| formula | functional | volume [Å³ per atom] | observed |
|---|---|---|---|
| double perovskite Ba₂CoMoO₆ | r2SCAN | 13.2 | volume = 13.22 Å³/atom (diffraction) |